DFT results

BaSi2 (barium silicide) in P6/mmm by DFT (r2SCAN) -> formation enthalpy -0.39 eV per atom [experiment: BaSi2 (Pnma): formation enthalpy -36.6 kcal/mol, or -0.529 eV/atom (298 K)]
CTiW7 in P4/mmm by DFT (r2SCAN) -> magnetic moment per atom 0.00 μB/atom
AgGaP2S6 in P-31c by HSE06+D3 -> magnetic moment per atom 0.00 μB/atom
NaSi2N3 in Cmc21, gap: HSE06, wavelength: 589, thickness: 500 by r2SCAN+rVV10 with independent particles and HSE06's gap, at 589 nm -> refractive index at 589 nm (for photon energies below the direct gap) 1.96, birefringence at 589 nm (if below the direct band gap) 0.057
BaK2O12Os4 in R-3 by hybrid DFT (HSE06) -> calculated smallest valence-to-conduction band separation at the same k-point 2.31 eV
AuCd2GaTe4 in I-42m by r2SCAN+rVV10 -> formation enthalpy -0.36 eV per atom
CdTe2 in Pnnm by hybrid DFT (HSE06) -> calculated band gap 0.48 eV [experiment: CdTe2 (Pa-3): band gap 1.08 eV (film, indirect gap)]
alpha-hexaboron monoxide by DFT (r2SCAN) -> highest Γ-point phonon frequency without LO–TO splitting 1155 cm⁻¹, wavenumber of the most intense Raman band above 50 cm⁻¹ 1155 cm⁻¹, Raman scattering efficiency of the strongest peak above 50 cm⁻¹ 282.2 10⁻⁹ per cm and steradian, area of the most intense Raman band as a percentage of the total spectral area 44 %, total Raman dS/dΩ (non-LO modes with ω > 50 cm⁻¹) 642.8 10⁻⁹ per cm and steradian
BeTi3B6O16 in R3m by r2SCAN+U -> calculated band gap 3.69 eV
Br2ClSc in C2/m by r2SCAN+rVV10 -> calculated band gap 2.93 eV
Al2NiZr (170) in Cmcm, no spin by r2SCAN+rVV10 -> specific surface energy 2.25 J m⁻²
F13H8K7Mg7 in P-4m2, carriers: holes by HSE06 with spin-orbit coupling where it matters, averaged at 300 K, over all directions -> HSE06 mean hole effective mass mh* 1.22 m_e
Al7Cu24MgS32 in P-43m by DFT (r2SCAN) -> magnetic moment per atom 0.00 μB/atom
Rb4Pd in P63/m by r2SCAN+rVV10 -> formation enthalpy 0.12 eV per atom
Cl6KV (11-1) in C2/c by DFT (r2SCAN) -> specific surface energy 0.07 J m⁻²
Co4Fe3Si in Im-3m by phonons alone in PBEsol, with the spins held in order, at 300 K -> phonon-limited electrical resistivity at 300 K 9.48 uOhm cm, electronic mean free path ℓ (300 K, phonon scattering only) 16.9 nm